chalcopyrite CdSnSb₂ was studied in r2SCAN, where its bulk modulus equals 43 GPa.

Within CHGNet 0.3.0 (machine-learned potential), K₂SnF₆ (No. 164) is found to have a bulk modulus of 20 GPa.

CaMgAsCl (No. 25) was studied in SevenNet-0 (machine-learned potential), where its bulk modulus equals 38 GPa.

TiGa₃N₄ (No. 221) was studied in SevenNet-0 (machine-learned potential), where its bulk modulus equals 217 GPa.

Within PET-OMat-S (machine-learned potential), Li2IrO3 (C2/m) is found to have a bulk modulus of 45 GPa.

Within PET-OMat-S (machine-learned potential), Au₂GaAl₃ (No. 47) is found to have a bulk modulus of 81 GPa.

PtNi₃SiGe₃ (No. 6) was studied in PET-OMat-S (machine-learned potential), where its bulk modulus equals 140 GPa.

NaCaP (P-62m) was studied in PET-OMAD-S+D3(BJ) (machine-learned potential), where its bulk modulus equals 49 GPa.

Ba₂ZrSnO₆ (No. 225) was studied in rigid-ion Morse (force field), where its bulk modulus equals 166 GPa.

Within PBEsol, Ge2SeS (P4/mmm) is found to have a bulk modulus of 69 GPa.

hcp Sc (P63/mmc) was studied in PET-MAD-S 1.6 (machine-learned potential), where its bulk modulus equals 48 GPa. Measurements on it find a bulk modulus of 56.6 GPa (hexagonal).

Within MACE-MPA-0 (machine-learned potential), MnMoSi₂ (No. 4) is found to have a bulk modulus of 159 GPa.

cubic SrTiO₃ (No. 221) was studied in revTPSS, where its bulk modulus equals 179 GPa. Measurements on SrTiO3 (Pm-3m) find a bulk modulus of 179 GPa.

Within SevenNet-l3i5 (machine-learned potential), SnSiO4 (Cmmm) is found to have a bulk modulus of 216 GPa.

BaMnPbBi (No. 44) was studied in PET-OMat-S (machine-learned potential) (remark: doubtful: it relaxed to a cell whose proportions differ from the given one's by over 8%), where its bulk modulus equals 30 GPa.

Zn₃HgTe₄ (No. 186) was studied in MACE-MPA-0 (machine-learned potential), where its bulk modulus equals 43 GPa.

Cd₂ZnS₃ (No. 44) was studied in PBEsol, where its bulk modulus equals 67 GPa.

W₂AuAl₅ (No. 123) was studied in PET-OMAD-S (machine-learned potential), where its bulk modulus equals 159 GPa.

Within rev-vdW-DF2, Ti₂Si (No. 166) is found to have a bulk modulus of 103 GPa.

Within MACE-MPA-0 (machine-learned potential), MgGeO₃ (No. 8) is found to have a bulk modulus of 108 GPa. When MgGeO3 (ilmenite, R-3) is measured, the bulk modulus is 187 GPa.

ReMoO₆ (No. 99) was studied in vdW-DF2, where its bulk modulus equals 163 GPa.

Within r2SCAN, B2 CoAl (Pm-3m) is found to have a bulk modulus of 199 GPa. In the lab, it shows a bulk modulus of 162 GPa (CsCl type).

Within MACE-MPA-0 (machine-learned potential), CsRbCl₂ (No. 164) is found to have a bulk modulus of 12 GPa.

Li₂Ca₂PAs (No. 25) was studied in PET-MAD-S 1.6 (machine-learned potential), where its bulk modulus equals 47 GPa.